First-principles data

Formula	Symmetry	Theory	Volume per atom [Å^3/atom]	measured
Sc₄O₄I₃Br	No. 8	DFT-LDA	20.6	-
SnZrF₆ (tin zirconium fluoride)	No. 148	r2SCAN+D3(BJ)	21.4	SnZrF6 (P2/c): volume 13.83 Å³/atom (295 K, diffraction)
NbW₃CN₃	No. 25	DFT-LDA	10.2	-
TiAl intermetallic	No. 8	r2SCAN meta-GGA	16.2	-